Simulation summary

r2SCAN predicts that TiCu₂Al (space group Fm3̄m) (remark: without LO-TO splitting) has a top zone-centre optical mode of 298 1/cm.
SevenNet-l3i5 (machine-learned potential) gives stannic oxide (space group Pbca) (+0.5% biaxial strain in the (001) plane) (remark: without LO-TO splitting) a top zone-centre optical mode of 647 1/cm. Experiment gives unstrained SnO2 (rutile, P42/mnm) a highest zone-centre phonon of 782 cm⁻¹ (single crystal, B2g).
r2SCAN gives Ga3AlSb4 (space group Amm2) (+2.4% uniaxial strain along [001], other dimensions held) (remark: without LO-TO splitting) a top zone-centre optical mode of 317 1/cm.
PBEsol predicts that germanium(IV) sulfide (space group I4̄2d) (remark: without LO-TO splitting) has a top zone-centre optical mode of 403 1/cm.
PBEsol gives Li₂TiN₂ (space group P3̄m1) (+1.2% uniaxial strain along [1-100]) (remark: without LO-TO splitting) a top zone-centre optical mode of 682 1/cm.
r2SCAN predicts that Pt2Au3 (space group R-3m) (remark: without LO-TO splitting) has a top zone-centre optical mode of 159 1/cm.
r2SCAN gives SnGe₃Si₆ (space group R3m) (+2.4% biaxial strain in the (0001) plane) (remark: without LO-TO splitting) a top zone-centre optical mode of 475 1/cm.
PET-OMat-S (machine-learned potential) gives Ga₅AlP₄As₂ (space group P3m1) (+2% uniaxial strain along [11-20], other dimensions held) (remark: without LO-TO splitting) a top zone-centre optical mode of 422 1/cm.
PET-OMat-S (machine-learned potential) predicts that CaMgCu (space group I4mm) (remark: without LO-TO splitting) has a top zone-centre optical mode of 237 1/cm.
CHGNet 0.3.0 (machine-learned potential) gives TiS2 (space group P21/c) (remark: without LO-TO splitting) a top zone-centre optical mode of 360 1/cm.
r2SCAN gives NbRh (space group P4/mmm) (remark: without LO-TO splitting) a top zone-centre optical mode of 219 1/cm.
r2SCAN gives t-zirconium oxide (at 5 GPa) (remark: without LO-TO splitting) a top zone-centre optical mode of 672 1/cm. As measured, ZrO2 (tetragonal, P42/nmc) at ambient pressure has a highest zone-centre phonon of 648 cm⁻¹ (powder, Raman spectroscopy).
HSE06 gives ZrRhCoAl (space group F-43m) (remark: not the ground state; without LO-TO splitting) a top zone-centre optical mode of 277 1/cm.
PBEsol gives Pd₂CuSn₄ (space group R3̄m) (remark: without LO-TO splitting) a top zone-centre optical mode of 223 1/cm.
PBEsol gives B₅As₂P₃ (space group R3m) (remark: without LO-TO splitting) a top zone-centre optical mode of 796 1/cm.
rigid-ion Morse (force field) predicts that scheelite zirconium orthogermanate (+1.6% biaxial strain in the (100) plane) (remark: without LO-TO splitting) has a top zone-centre optical mode of 889 1/cm. In experiments on unstrained ZrGeO4 (I41/a), the highest zone-centre phonon is 802 cm⁻¹ (powder, Raman spectroscopy).